Within DFT-r2SCAN, the (20-21) Nb2GaC MAX phase surface is found to have a surface energy of 2.16 J/m².
Experimentally, Ni3(AsO4)2 (P21/c) has a density of 5.388 g/cm³ (xanthiosite, X-ray density). xanthiosite (Ni3(AsO4)2) [P21/c] was studied in r2SCAN+U, where its density equals 5.35 g/cm³ and its energy above competing phases equals -23 meV/atom.
Within DFT-r2SCAN, CaCo2O4 [Pnma] is found to have a volume of 9.3 Å³ per atom.
monoclinic AsTeSe [C2/m] was studied in DFT-HSE06, where its computed least direct gap equals 1.01 eV and its computed band gap with spin-orbit coupling equals 0.72 eV.
Within DFT-r2SCAN, the (001) orthorhombic TiMoN2 surface [Pmmn] is found to have an adsorption energy of whole H2O in r2SCAN of -0.77 eV.
The (0001) surface of SrIr2O6 [P-31m] was studied in DFT-r2SCAN, where its surface energy equals 0.88 J/m².
Within DFT-r2SCAN, Li2PtO2 [Immm] is found to have a volume of 10.4 Å³ per atom.
Within DFT-r2SCAN, the (114) surface of Ni12CuGe3 [P4/mmm] is found to have a work function of 4.86 eV.
Within DFT-PBEsol, cubic Zr3Zn3N [Fd-3m] is found to have a shear modulus of 83 GPa and a Young's modulus of 209 GPa.
The neutral point defect V_N in rhombohedral Y5Zr3N8 [R-3m] (nitrogen-rich environment) was studied in DFT-r2SCAN, where its defect formation energy equals 4.22 eV.
the (211) Heusler CuAuZn2 surface [Fm-3m] was studied in DFT-PBEsol, where its surface energy equals 1.20 J/m².
Within DFT-r2SCAN, tetragonal Ag8Cu8Hg7MnGe8S32 [I-4] is found to have a bulk modulus of 69 GPa.
Y2W3O12 [C2/c] was studied in DFT-r2SCAN, where its shear modulus equals 39 GPa and its Young's modulus equals 101 GPa.
cubic WMn3Ni12 [Im-3m] was studied in DFT-r2SCAN, where its shear modulus equals 105 GPa and its Young's modulus equals 267 GPa.
hexagonal Zr3O [P6322] was studied in DFT-r2SCAN, where its elongation of the equilibrium shape equals 1.06, its flatness of the equilibrium shape equals 1, its mean surface energy of the equilibrium shape equals 1.82 J/m², its formation energy of a 5 nm particle equals -1.256 eV per atom, its sphericity of the equilibrium shape equals 0.95 and its share of the equilibrium shape on {0001} equals 9.3 %.
monoclinic CaGaF5 [C2/c] was studied in DFT-r2SCAN, where its energy of formation equals -3.48 eV per atom.
tetragonal CuZnGaSe3 [I-42d] was studied in r2SCAN+rVV10, where its density equals 5.53 g/cm³, its energy above competing phases equals 4 meV/atom and its cohesive energy equals 3.47 eV/atom.
The neutral point defect V_Te in monoclinic Cu2Ga2TeS3 [C2] (tellurium-rich environment) was studied in r2SCAN+rVV10, where its defect formation energy equals 2.26 eV.
Within r2SCAN+D4, HgGa2Se3 [P21/m] is found to have a density of 5.27 g/cm³ and an energy above competing phases of 81 meV/atom.
the (213) kesterite AgCuZnSnS4 surface was studied in r2SCAN+rVV10 (remark: may be polar), where its surface energy equals 0.68 J/m².
Within HSE06 with spin-orbit coupling where it matters, over all directions, rhombohedral MgIn2N2 [R-3m] (carriers: electrons) is found to have a mean electron mass of 0.12 electron masses.
Within DFT-PBEsol, hexagonal Sc5Pb3 [P63/mcm] is found to have a bulk modulus of 74 GPa.
Within the study of doping limits (r2SCAN+rVV10, against HSE06's band edges), triclinic CuIn3Se5 [P1] is found to have a n-type doping limit below the conduction-band bottom of -0.21 eV and a p-type doping limit above the valence-band top of 0.30 eV.
rhombohedral Sr4CdO5 [R-3m] was studied in DFT-r2SCAN, where its energy of formation equals -2.62 eV per atom.
Within r2SCAN, of the electrons alone, at long wavelengths, BaHfN2 [P4/nmm] is found to have a refractive index of 2.547 and a birefringence of 0.026.
monoclinic YS2 [P21/c] was studied in DFT-r2SCAN, where its shear modulus equals 48 GPa and its Young's modulus equals 120 GPa.
Within RPA on RPBE's orbitals, for r2SCAN+rVV10's lowest face, zinc-blende AlAs [F-43m] is found to have a surface energy by the RPA of 0.97 J/m².
In the lab, C6ON4 (P21/c) shows a volume of 14.86 Å³/atom (100 K, diffraction). monoclinic C6ON4 [P21/c] was studied in r2SCAN+rVV10, where its volume equals 13.9 Å³ per atom.
Within r2SCAN+rVV10, monoclinic Mn3(PO4)2 [P21/c] is found to have a bulk modulus of 91 GPa.
Within DFT-r2SCAN, orthorhombic Pd4GaGe [Pnma] is found to have a shear modulus of 38 GPa and a Young's modulus of 105 GPa.
tetragonal TaPd9Sn2 [P4/mmm] was studied in DFT-r2SCAN, where its shear modulus equals 71 GPa and its Young's modulus equals 188 GPa.
Within DFT-r2SCAN, the (10-12) hexagonal Sc3GeN2 surface [P63/mmc] is found to have a work function of 3.15 eV.